How well do first-principles methods describe C8HCsN4O2 (P-1)?

### Volume
| source | value | notes |
|---|---|---|
| expt. | 14.87 Å³/atom | 295 K, diffraction |
| r2SCAN+rVV10 | 14.16 Å³/atom | calculated |